| Compound | Symmetry | expt. | Method | Average volume per atom [A^3/atom] |
|---|---|---|---|---|
| BeNiF6 | P21/c | - | r²SCAN+rVV10 | 10.2 |
| Zr2In2Si3Te | P21/m, #11 | - | r²SCAN+rVV10 | 21.6 |
| HfPd2Pt6 | P63/mcm, #193 | - | r2SCAN meta-GGA | 15.6 |
| ordered ZrSe0.25S1.75 | P3m1, #156 | - | r2SCAN meta-GGA | 24.4 |
| GaAl5Sb6 | P31m, #157 | - | r²SCAN+rVV10 | 29.1 |
| Cu3Ge | I4/mmm, #139 | - | r2SCAN meta-GGA | 12.4 |
| Co4Ge | R-3m | - | r2SCAN meta-GGA | 11.3 |
| CaWO4 | I41/a | volume 13.02 Å³/atom (298 K, diffraction) | r²SCANh | 12.9 |